DFT results

* CdInAlO4 in R3m, (11-20) surface, 6.7 Å film: WC E_vac − E_VBM 6.08 eV
* orthorhombic B2FeNi in Pmn2_1, No. 31: revPBE volume 8.0 Å3/atom
* TiSnSi8C10 in R3m: PET-OMat-S+D3(BJ) (machine-learned potential) C44 85.78 GPa, highest zone-center phonon frequency of the computed cell 922.7 cm⁻¹, Poisson's ratio (Voigt–Reuss–Hill average) 0.231, longitudinal acoustic velocity (polycrystalline average) 9.790 km/s, vt (polycrystal) 5.792 km/s, Debye temperature ΘD from the average sound velocity 857.1 K
* 4H-gallium(II) selenide, 2D sheet, 1-layer: PBE+D4 E_vac − E_VBM 5.93 eV; vs measured: GaSe (phase not stated): ionisation energy 5.4 eV
* Au2Y3, (100) surface slab, ca. 8 Å thick, outermost gold exchanged for platinum: PBEsol average distance from each atom to its closest neighbor 2.828 Å, thickness d from the bottommost to the topmost atom 6.619 Å, shortest interatomic distance between a substituted site and the remainder of the film 2.797 Å
* CuO in P42/mmc, (101) surface, 7.7 Å film: PBE+D3(BJ) (remark: doubtful: it includes the strain energy of another functional's geometry) surface energy σ 0.98 J/m²
* Ca2Y2CAs2 in P-6m2, (11-20) surface, 10.4 Å film: PBEsol surface energy σ 0.84 J/m²
* cubic potassium metal (K) in Fm-3m, No. 225, neutral interstitial H, 27-atom host supercell, chemical potentials taken from the elemental phases: MACE-MPA-0 (machine-learned potential) formation enthalpy -0.05 eV
* orthorhombic GeO4Sn(100) surface in Cmmm, No. 65, d_slab = 12.9 Å: RPBE electron affinity 6.97 eV
* monoclinic GeN2OSi in Cc, No. 9: MACE-MPA-0+D3(BJ) (machine-learned potential) volume 12.9 Å3/atom
* monoclinic HfSe4Ta in P2/m, No. 10, 2D sheet, 1-layer: r2SCAN+D3(BJ)-ATM (remark: doubtful) electronic density of states near the Fermi level (within about 0.2 eV) 0.379 states/eV per atom
* monoclinic GeHfO8SiSn in Pm, No. 6: PBEsol me* 0.32 m_e
* trigonal CdNiO2(11-20) surface in P3m1, No. 156, d_slab = 4.9 Å: PBE electronic density of states near the Fermi level (within about 0.2 eV) 0.405 states/eV per atom, spin polarisation of the electronic states near the Fermi level -98.57 %, largest on-site spin moment 1.608 Bohr magnetons
* orthorhombic GaIn2P3 in Imm2, No. 44: mBJ computed largest Eg near the Fermi energy 1.803 eV, computed energy gap between occupied and unoccupied states 1.803 eV
* rhombohedral CdInO4Sc(11-20) surface in R3m, No. 160, d_slab = 7.0 Å: LDA E_vac − E_VBM 6.00 eV
* tetragonal CuNiZn2(110) surface in P4/mmm, No. 123, d_slab = 7.7 Å: PBEsol (remark: doubtful: it includes the strain energy of another functional's geometry) surface energy σ 1.65 J/m²
* 3C-silicon carbide, neutral interstitial Li, in the silicon-rich limit, using a cell of 32 atoms: PBEsol (remark: doubtful) formation enthalpy 1.89 eV
* CoTiO3 in R-3, (0001) surface, 9.2 Å film: rigid-ion Morse (force field) surface energy σ 0.98 J/m²
* HfPd2 in I4/mmm: PBE a 3.430 Å, c-axis lattice parameter 8.760 Å, mass per unit volume 12.61 g/cm³, average distance from each atom to its closest neighbor 2.806 Å, min. internuclear distance 2.806 Å; vs measured: a = 3.4 Å (MoSi2 type)
* tetragonal AsLiMn(100) surface in P4/nmm, No. 129, d_slab = 9.6 Å: LDA (remark: not the ground state) work function Φ 3.66 eV
* B1 titanium monocarbide(001) surface, d_slab = 4.3 Å: r2SCAN work function Φ 3.75 eV; vs measured: work function 3.8 eV ((001) face, experiment quoted from Oshima et al.)
* Co2CuNi2, (001) surface slab, around 12 Å in thickness, indices relative to the ordered structure's axes, outermost Co exchanged for Ru: PBEsol electronic density of states near the Fermi level (within about 0.2 eV) 1.276 states/eV per atom, spin polarisation of the electronic states near the Fermi level -38.10 %, largest on-site spin moment 1.701 Bohr magnetons
* rhombohedral AsIn5PSb3(11-20) surface in R3m, No. 160, d_slab = 8.9 Å: PBEsol+D3(BJ) (remark: doubtful: it includes the strain energy of another functional's geometry) surface energy σ 0.67 J/m²
* orthorhombic O4PtRu(100) surface in Cmmm, No. 65, d_slab = 12.9 Å: PBE net magnetization 0.12 μ_B/atom